Simulation summary

wurtzite beryllium telluride
functional: DFT-r2SCAN
ΔHf: -0.5 eV/atom

Al2Rh4O9 (P321)
functional: DFT-HSE06
ΔHf: -1.6 eV/atom

Bi4CoRh3Te4 (R3)
functional: r2SCAN+rVV10
ΔHf: -0.3 eV/atom

FePd2 (I4/mmm)
functional: DFT-r2SCAN
ΔHf: -0.2 eV/atom

MgZnS2 (R3m)
functional: DFT-r2SCAN
ΔHf: -1.3 eV/atom

Sc2HfTi6 (P6/mmm)
functional: DFT-r2SCAN
ΔHf: 0.0 eV/atom

HfTaN3 (Pnma)
functional: HSE06+D3
ΔHf: -1.5 eV/atom

Pb7Bi4Te11Se2 (P-1)
functional: r2SCAN+rVV10
ΔHf: -0.4 eV/atom

Bi6Sb3As (R3m)
functional: HSE06+D3
ΔHf: 0.0 eV/atom

BaZnMoF7 (P21/c)
functional: r2SCAN+U
ΔHf: -3.2 eV/atom

Cs2CuTaSe4 (Fddd)
functional: DFT-r2SCAN
ΔHf: -1.2 eV/atom

SiAsS (Pnma)
functional: DFT-r2SCAN
ΔHf: -0.3 eV/atom

CdGa24P24S (R3m), no spin
functional: r2SCANh
ΔHf: -0.5 eV/atom

ordered Ga0.25Al0.75N (P-43m)
functional: DFT-r2SCAN
ΔHf: -1.4 eV/atom

Li2Ba3Fe4As6 (C2/m)
functional: DFT-r2SCAN
ΔHf: -0.7 eV/atom

Tm3YO6 (Ibca)
functional: DFT-HSE06
ΔHf: -3.8 eV/atom

lithium bismuthate (R3c)
functional: DFT-r2SCAN
ΔHf: -1.3 eV/atom

monoclinic CoGe (C2/m)
functional: DFT-r2SCAN
ΔHf: 0.0 eV/atom

LiPd2Ag2 (P63/mmc)
functional: DFT-r2SCAN
ΔHf: -0.2 eV/atom

ScZr3Pd8Pt4 (I4/mmm)
functional: DFT-r2SCAN
ΔHf: -1.0 eV/atom

Ba5Rh2Pd2Ge4H5F (I-4m2)
functional: DFT-PBEsol
ΔHf: -0.9 eV/atom

Rb2Pt3S4 (Fmmm)
functional: DFT-r2SCAN
ΔHf: -0.9 eV/atom

Ca3Mg2O2N2 (R-3m)
functional: DFT-HSE06
ΔHf: -1.8 eV/atom

ZrPtCd2 (Fm-3m)
functional: DFT-HSE06
ΔHf: -0.3 eV/atom

ordered BeInAlSe0.5S3.5 (P1)
functional: r2SCAN+rVV10
ΔHf: -1.0 eV/atom

germanium(IV) selenide (I41/acd)
functional: HSE06+D3
ΔHf: -0.3 eV/atom
expt.: GeSe2 (phase not stated): formation enthalpy = -90 kJ/mol (298 K)

Sr2LaO3 (Immm)
functional: DFT-r2SCAN
ΔHf: -2.9 eV/atom

Sr2Ti3O8 (Cmm2)
functional: DFT-r2SCAN
ΔHf: -3.4 eV/atom

Nb9Bi (P4/mmm)
functional: DFT-r2SCAN
ΔHf: 0.1 eV/atom

magnesium telluride (P4/nmm)
functional: optB86b-vdW
ΔHf: -0.8 eV/atom
expt.: MgTe (P63mc): formation enthalpy = -208 kJ/mol (powder, tabulated experimental enthalpy)

Ba(IO3)2 (Pa-3)
functional: DFT-r2SCAN
ΔHf: -1.0 eV/atom
expt.: Ba(IO3)2 (C2/c): formation enthalpy = -997.5 kJ/mol (298 K)

aluminium orthoborate (P6322)
functional: DFT-r2SCAN
ΔHf: -2.9 eV/atom